Simulation summary

CsAlO2 [Fd-3m] by PBEsol → volume 16.7 Å³ per atom [measured: volume 16.60 Å³/atom (diffraction)]
Mg3ZnO4 [Cmmm] by r2SCAN+rVV10 → volume 9.3 Å³ per atom
SiTeO4 [Cmmm, No. 65] by PBEsol → volume 11.0 Å³ per atom
Ag4CuInSn2 [Pm, No. 6], -2% (010) biaxial strain by r²SCAN → volume 19.2 Å³ per atom
Ti2TaPd3Ge3 [Amm2, No. 38], +3% (100) biaxial strain by LAK → volume 16.6 Å³ per atom
Li5NbO5 [C2/m, No. 12] by vdW-DF-cx → volume 9.9 Å³ per atom
Zn3S2Se [C222, No. 21], +2.4% [010] uniaxial strain by PET-MAD-S 1.6+D3(BJ) (machine-learned potential) → volume 18.6 Å³ per atom
antiperovskite La3InN [Pm-3m, No. 221], -1% (001) biaxial strain by r²SCAN → volume 26.7 Å³ per atom [measured: unstrained La3InN (Pm-3m): volume 26.96 Å³/atom (diffraction)]
Fe2CoNi [P2/m], -2% uniaxial strain along [010] by PET-OMat-S (machine-learned potential) → volume 11.3 Å³ per atom
ScCdInO4 [R3m, No. 160], 5 GPa by LDA → volume 12.8 Å³ per atom
fcc Cu by PBE → volume 12.0 Å³ per atom [measured: volume 11.60 Å³/atom (diffraction)]
ordered Sn0.5Si1.5GeC [Pm, No. 6], 10 GPa by PET-OMAD-S (machine-learned potential) → volume 14.4 Å³ per atom